DFT results

Mg3S2Se [P3m1] / PBE / atomic volume: 24.3 A^3/atom
MgLa$_6$Al [P4/mmm] / r2SCAN / atomic volume: 32.4 A^3/atom
In3P2As [I-4m2] / GFN1-xTB (tight binding) / atomic volume: 27.0 A^3/atom
perovskite-type LaRh$_3$B, uniaxially strained by +2.25% along [001] / PBEsol / atomic volume: 15.2 A^3/atom; vs expt.: unstrained LaRh3B (Pm-3m): volume 15.27 Å³/atom (diffraction)
Sr$_6$N$_2$BiSb [Fm$\bar{3}$m] / PBE / atomic volume: 28.7 A^3/atom
AlB$_3$N$_4$ [P$\bar{6}$m2] / LDA / atomic volume: 10.4 A^3/atom
ordered GeSe$_{0.75}$Te$_{0.25}$ [Pm], (001) biaxial strain, ε = -1.2% / LDA (remark: doubtful: it relaxed to a cell whose proportions differ from the given one's by over 8%) / atomic volume: 22.2 A^3/atom
Na$_2$SnSe$_3$ [P$\bar{1}$] / PBEsol / atomic volume: 26.4 A^3/atom
Hf3Ru3As2P [P-6], +3% biaxial strain in the (11-20) plane / PET-MAD-S 1.6 (machine-learned potential) / atomic volume: 16.3 A^3/atom
antiperovskite Ca$_3$PbO / MACE-MPA-0 (machine-learned potential) / atomic volume: 23.6 A^3/atom; vs expt.: volume 22.77 Å³/atom (diffraction)
W$_2$MoO$_9$ [Cmmm] / PBE / atomic volume: 15.3 A^3/atom
InGa2Sb3 [Imm2], -2% biaxial strain in the (001) plane / PBEsol / atomic volume: 29.8 A^3/atom
MgCl$_2$ [P4$_2$/mnm], (001) biaxial strain, ε = -2% / SCAN / atomic volume: 21.0 A^3/atom; vs expt.: unstrained MgCl2 (P-3m1): volume 22.68 Å³/atom (diffraction)
ordered Ge$_{0.5}$Si$_{0.5}$O$_2$ [Cmmm] / PET-OMat-S+D3(BJ) (machine-learned potential) / atomic volume: 8.7 A^3/atom
KCaZrNbO$_6$ [F$\bar{4}$3m] / SevenNet-l3i5 (machine-learned potential) / atomic volume: 13.9 A^3/atom
Nb$_2$ZrGeO$_8$ [Pmm2] / PBEsol / atomic volume: 10.6 A^3/atom
ordered Sn$_{0.5}$Si$_{0.5}$O$_2$ [C2], (001) biaxial strain, ε = -3% / rigid-ion Morse (force field) (remark: doubtful: it relaxed to a cell whose proportions differ from the given one's by over 8%) / atomic volume: 20.2 A^3/atom
PbSi$_3$C$_2$Ge$_2$ [Cmm2], at a pressure of 5 GPa / r2SCAN / atomic volume: 16.1 A^3/atom
ordered BiSbSe$_{1.5}$Te$_{1.5}$ [Cm], at a pressure of 3 GPa / vdW-DF-C09 / atomic volume: 28.8 A^3/atom
ordered Sn$_{0.5}$Ge$_{0.5}$S$_{0.5}$Se$_{0.5}$ [R3m] / SCAN / atomic volume: 24.4 A^3/atom
L10 NiFe [P4/mmm], uniaxially strained by +3% along [001] / EAM (force field) / atomic volume: 11.4 A^3/atom; vs expt.: unstrained NiFe (P4/mmm): volume 11.49 Å³/atom (diffraction)
vacancy-ordered double perovskite Cs2TeCl6 [Fm-3m] / PBEsol / atomic volume: 31.3 A^3/atom; vs expt.: volume 31.65 Å³/atom (diffraction)
MnCu2 [Pnma], +3% uniaxial strain along [100] / PBE / atomic volume: 12.7 A^3/atom
cubic Rb$_2$PtI$_6$ / PBEsol / atomic volume: 38.4 A^3/atom; vs expt.: volume 39.20 Å³/atom (diffraction)